Calculated properties

DFT-PBEsol gives Al4Ga3N8Sc (space group R-3m, no. 166) an average electron effective mass of 0.30 m_e.

RPBE predicts that a neutral P-on-Se antisite defect (P_Se) (4-fold site) in NaPSe2 (space group C2/m, no. 12) (32-atom supercell, elemental reference states) (remark: doubtful: it includes the strain energy of another functional's geometry) has a defect formation energy of 0.87 eV.

DFT-PBEsol predicts that Ge substituting for Si (10-fold site) in CoCuSi4 (space group R-3m) (under +4.5% of biaxial strain in the (0001) plane ({111} on the underlying cubic axes), 1 in 16) has a ΔE_sub of 0.36 eV.

DFT-PBE predicts that pyrite-type tin dioxide (space group Pa-3, no. 205) (remark: doubtful) has a directional harmonic mean hole mass ⟨1/mh*⟩⁻¹ of 2.729 m_e.

DFT-r2SCAN predicts that AuIn2Sn2 (space group C222, no. 21) has an a-axis length of 6.583 Å, a b-axis lattice constant of 11.84 Å and a lattice parameter c of 6.428 Å.

DFT-PBE predicts that neutral interstitial C (C_i) in MoNbRu6 (space group P4/mmm, no. 123) (32-atom supercell at +2% equibiaxial strain parallel to (001), pure elements as reservoirs) has a defect formation energy of -0.94 eV.

PBE+rVV10L gives Pb substituting for Cu (site 1 of 2) in Cu2InGaSe4 (space group I-4) (1 in 8) (remark: doubtful: it includes the strain energy of another functional's geometry) a ΔE_sub of 1.31 eV.

DFT-PBEsol gives CaMgMn3O8 (space group Cm, no. 8) a formation energy per atom of -2.20 eV/atom.

PET-MAD-S 1.6 (machine-learned potential) predicts that the (110) surface of β-Y2Si2O7 (space group C2/m) (16.1 Å film) has a surface energy σ of 1.16 J/m2.

vdW-DF-cx gives Hg substituting for Al in Li2PdAl (space group F-43m) (1 in 8) a density of states within about 0.4 eV of the Fermi energy of 0.377 states/eV per atom.

rev-vdW-DF2 gives the (11-20) face of Cd2SSe (space group R3m, no. 160) (t_film = 4.2 Å) (remark: doubtful: it includes the strain energy of another functional's geometry) a surface energy σ of 0.39 J/m2.

DFT-PBEsol predicts that the (11-20) surface of SrCdSnH2 (space group P3m1) (14.2 Å film) has a surface energy σ of 0.60 J/m2.

BLYP predicts that an As-on-S substitution (As_S) (site 2 of 2) in Cd3S2Se (space group P3m1, no. 156) (substitution level 1/8) (remark: doubtful: the moment doesn't fit the electron count, so bands are partly filled on this k-mesh) has a total magnetic moment per cell of 0.788 Bohr magnetons and a largest single-site spin moment (m_max) of 0.220 Bohr magnetons.

MACE-MPA-0+D3(BJ) (machine-learned potential) predicts that HfZrTi2O8 (space group Cm) has a ΔH_mix relative to ZrTiO4 (C2/m) and HfTiO4 (C2/m) of 0.481 meV per atom.

HSE06@PBE predicts that the (001) face of BiCdClS2 (space group Pnma, no. 62) (t_film = 12.5 Å) has a theoretical energy gap of 1.89 eV.

In the lab, TiSi (Pnma) shows a formation enthalpy of -159 kJ/mol, or -0.824 eV/atom. DFT-PBEsol predicts that titanium monosilicide (space group Cmmm, no. 65) has a formation energy per atom of -0.62 eV/atom.

DFT-PBEsol gives a Se-on-S substitution (Se_S) in cubic cadmium sulfide (space group F-43m, no. 216) (substitution level 1/16) a ΔE_sub of 0.15 eV.

PBE+D3(BJ) predicts that a nanosheet of AsInS4 (space group P2/m, no. 10) (1 ML) has a ⟨dNN⟩ of 2.448 Å, a thickness d from the bottommost to the topmost atom of 2.918 Å, an a-axis length of 3.491 Å and a b-axis lattice constant of 6.261 Å.

MS2 gives the (100) face of IrPtSi2 (space group Pmn21, no. 31) (t_film = 7.1 Å) (remark: doubtful: it includes the strain energy of another functional's geometry) a surface energy σ of 2.25 J/m2.

AM05 predicts that a neutral Mn interstitial in ilmenite-type MnSnO3 (space group R-3) (40-atom cell, from the pure elements) (remark: doubtful: it includes the strain energy of another functional's geometry) has a defect formation energy of 2.64 eV.

DFT-PBE predicts that a N-on-O substitution (N_O) (site 3 of 3) in beta-lithium arsenate (substitution level 1/16) (remark: doubtful: it includes the strain energy of another functional's geometry) has a ΔE_sub of 5.17 eV.

DFT-PBEsol gives the neutral Li vacancy (V_Li) (site 1 of 6) in Li7Sn2 (space group Cmmm, no. 65) (calculated in a cell of 36 atoms) an average outward displacement of the defect's nearest neighbors of -0.191 Å and a largest atomic shift in the host crystal of 0.319 Å.

In the lab, SnS1.25Se0.75 (alloy, P-3m1) shows an optical gap of 1.71 eV (300 K, piezoreflectance). HSEsol predicts that S5Se3Sn4 (space group Cm, no. 8) has a theoretical energy gap of 1.15 eV.

SevenNet-0 (machine-learned potential) gives the (11-20) face of WC-type molybdenum phosphide (t_film = 8.1 Å) a surface energy σ of 1.50 J/m2.